DFT results

Within GLLB-SC, SSe₃Sn₂ in P3̄m1, No. 164 (under biaxial strain of +1% in the (0001) plane) is found to have a calculated minimum direct energy gap of 1.753 eV. Ge4SSe3 in Pm (+2% biaxial strain in the (001) plane) was studied in HSE06@PBE, where its calculated minimum direct energy gap equals 1.630 eV. In experiments on LaO3Sc (Pnma), the band gap is 6.0 eV (onset of optical conductivity). Within AM05, LaO₃Sc in P3̄m1, No. 164 is found to have a calculated minimum direct energy gap of 2.953 eV. Within HSE06, Al₈As₅P₃ in P2, No. 3 (same cell size and shape as Ga₈P₃As₅) is found to have a calculated minimum direct energy gap of 2.124 eV. ScTlS2 in P63/mmc (-1.2% biaxial strain in the (10-10) plane) was studied in HSE06, where its calculated minimum direct energy gap equals 2.549 eV. Within rev-vdW-DF2, S₃Se₃TiZr₂ in P3m1, No. 156 (remark: doubtful: the gap is so narrow that the bands may be crossed or inverted) is found to have a calculated minimum direct energy gap of 0.230 eV. Within HSE06, SnZn3Hf4O12 in Im-3 is found to have a calculated minimum direct energy gap of 4.894 eV. CaF₄Sr in R3̄m, No. 166 (under biaxial strain of -1.5% in the (0001) plane) was studied in B3LYP, where its calculated minimum direct energy gap equals 9.688 eV. Within B3PW91, SnGe in P63mc (+1.2% biaxial strain in the (11-20) plane) is found to have a calculated minimum direct energy gap of 0.309 eV. Within HSE06+D3(BJ), MgO₂Sn in P4mm, No. 99 (at p = 4 GPa) is found to have a calculated minimum direct energy gap of 2.480 eV. CO2 in P3221 (at 9 GPa) was studied in GW (G₀W₀@PBE), where its calculated minimum direct energy gap equals 9.572 eV. AlO₃Y in C2/m, No. 12 was studied in HSE06@PBE, where its calculated minimum direct energy gap equals 5.817 eV. Tl2ClBr in P4/mmm was studied in r2SCAN+rVV10, where its calculated minimum direct energy gap equals 2.152 eV. Mo₂S₆W in Cm, No. 8 (uniaxial ε_[010] = +1.5%, ε_⊥ = 0) was studied in LAK, where its calculated minimum direct energy gap equals 1.383 eV. As measured, AlGaO3 (alloy, R-3c) has a band gap of 6.45 eV (film, XPS energy-loss onset). Within HSE06@PBE, AlGaO₃ in R3m, No. 160 (under biaxial strain of +1.6% in the (112̄0) plane) is found to have a calculated minimum direct energy gap of 4.570 eV. Within GW (G₀W₀@PBE), ClFLi₂ in P4/mmm, No. 123 (-1.5% strain applied along the [100] axis) is found to have a calculated minimum direct energy gap of 9.693 eV. When ITl (Cmcm) is measured, the band gap is 2.8 eV. cubic ITl was studied in PW91, where its calculated minimum direct energy gap equals 2.029 eV. Within HSE03, InN₅Sc₄ in C2/m, No. 12 is found to have a calculated minimum direct energy gap of 2.186 eV. Zr3SnO8 in Pm-3m was studied in HSE06, where its calculated minimum direct energy gap equals 1.971 eV. Al7As6Sb in R3m was studied in PBEsol, where its calculated minimum direct energy gap equals 0.765 eV. Within PW91, ScNbN2O in Cmmm (+2% uniaxial strain along [010], other dimensions held) is found to have a calculated minimum direct energy gap of 1.643 eV. Within GW (G₀W₀@PBE), GeO₆Pb₂ in C2, No. 5 is found to have a calculated minimum direct energy gap of 0.745 eV. In experiments on unstrained Br2Mg (P-3m1), the band gap is 8.2 eV. Within GW (G₀W₀@PBE), CdI2-type Br₂Mg (+1% biaxial strain in (0001), no Poisson relaxation) is found to have a calculated minimum direct energy gap of 6.327 eV. Ba₃Nb₂O₉Pb in P6₃/mmc, No. 194 (under biaxial strain of -0.5% in the (0001) plane) was studied in PBEsol, where its calculated minimum direct energy gap equals 2.815 eV. Measurements on In0.5Ga0.5N (alloy, wurtzite, P63mc) find a band gap of 1.75 eV (film, 295 K, optical absorption). Within HSE06@PBE, GaInN2 in P-62m is found to have a calculated minimum direct energy gap of 1.369 eV. Within rVV10, Al2TeSe in R3m is found to have a calculated minimum direct energy gap of 0.950 eV. K2CaC2O6 in R-3m (-1.5% biaxial strain in the (0001) plane) was studied in HSE06@PBE, where its calculated minimum direct energy gap equals 6.152 eV. When unstrained CSi (cubic, F-43m) is measured, the smallest direct gap is 6.0 eV (300 K). Within HSE06@PBE, 3C-CSi (+1% biaxial strain in (001), no Poisson relaxation) is found to have a calculated minimum direct energy gap of 5.704 eV. Within PW91, cubic GeTe in Fm-3m is found to have a calculated minimum direct energy gap of 0.202 eV. In the lab, unstrained GaN (wurtzite, P63mc) shows a band gap of 3.42 eV. Within GW (G₀W₀@PBE), wurtzite GaN in P63mc (-0.5% biaxial strain in the (0001) plane) is found to have a calculated minimum direct energy gap of 3.160 eV. Within HSE06@PBE, Al2B2N3P in Pmm2 (at 2 GPa) is found to have a calculated minimum direct energy gap of 2.705 eV. GaN₅O₁₄ in I4̄, No. 82 was studied in HSE06@PBE, where its calculated minimum direct energy gap equals 3.954 eV.